Formula, Space group, System, Theory, Result, experiment
NbIBr3, Cm, -, HSE06, calculated band gap Eg 0.94 eV, -
Ba2LaCu2AuO7, Pmmm, element: Cu, "PET-OMat, harmonic (on a structure that the potential relaxed and DFT didn't)", "lowest Γ-point optical phonon frequency from a machine-learned potential (negative if imaginary) -230 cm^-1; MLIP highest zone-center phonon frequency without the non-analytical correction 601 cm^-1; phonon ω_min over cell-doubling q (ML potential, < 0 if imaginary) -230 cm^-1; imaginary soft-mode frequency from an ML potential (most negative value, 0 if none) -230 cm^-1; maximum phonon frequency (machine-learning potential) 633 cm^-1", -
AlO(OH), Cm, -, PBE0, formation enthalpy -2.38 eV atom⁻¹, "AlO(OH) (boehmite, Cmcm): formation enthalpy = -998.5 kJ/mol (298 K)"
Be2SiO4, Pnnm, -, r²SCAN, modulus of rigidity 172 GPa; modulus of elasticity in tension 419 GPa, Be2SiO4 (R-3): shear modulus = 98.9 GPa (isotropic average of measured elastic constants)
Cs4Fe3F13, P2/m, -, r²SCAN+U, density 4.42 g cm⁻³; energy above the convex hull of competing phases 10 meV atom⁻¹, -
KLaOsO6, P312, -, r²SCAN, V/N 17.7 Å^3/atom, -
Ti3PdAl2, R-3m, -, r²SCAN, formation enthalpy -0.48 eV atom⁻¹, -
Sr3ZnPtO6, R-3c, -, r²SCAN, magnetic moment per atom 0.00 Bohr magnetons per atom, -